Simulation summary

compound	space group	method	heat of formation [eV/atom]	experimental value
Bi2SnTe4	#166	rev-vdW-DF2	-0.25	formation enthalpy -170.5 kJ/mol, or -0.2524 eV/atom (298 K, EMF)
LaYAu2	#38	r2SCAN	-0.91	-
ThRhCd2	Cmcm	r2SCAN	-0.55	-
Ba3ZnNb2O9	P-3m1	r2SCAN	-3.02	-
Ag2CdSnSe2S2	#5	r2SCAN	-0.44	-
RbPd4Sb12	Im-3	r2SCAN	-0.30	-
CaGeO3	#15	r2SCAN	-2.52	CaGeO3 (P-1): formation enthalpy -1280 kJ/mol (298 K, thermochemical tables)
NiTaO3	P-1	r2SCAN+U	-2.21	-
Ba2InSbSe5	#36	r2SCAN+rVV10	-1.40	-
ferroelectric PbBi2Nb2O9	-	HSE06	-1.98	-
Rb2PbO2	P-1	r2SCAN+rVV10	-1.41	-
ordered Hf0.5Zr2.5N2	#12	r2SCAN	-1.56	-
defect chalcopyrite CdAl2Te4	#82	r2SCAN	-0.58	-
Zr4Zn2O	#12	r2SCAN	-1.02	-
CuPdF4	#12	r2SCAN	-1.61	-
Ba2Co(SO3)3	#2	r2SCAN+U	-2.06	-
TiSnO4	#65	HSE06	-2.41	-
Sm2S3	#62	HSE06+D3	-2.46	Sm2S3 (phase not stated): formation enthalpy -1058 kJ/mol (298.15 K)
LiNb2O5	#2	r2SCANh	-2.75	-
Bi3OS3	#176	r2SCAN+rVV10	-0.53	-
Y2N	#166	vdW-DF-cx	-1.23	-
NdMo6Se8	R-3	PBEsol	-0.76	-
ZrNb2AlC2	#194	r2SCAN	-0.74	-
SrAgTeF	#129	r2SCAN	-2.16	-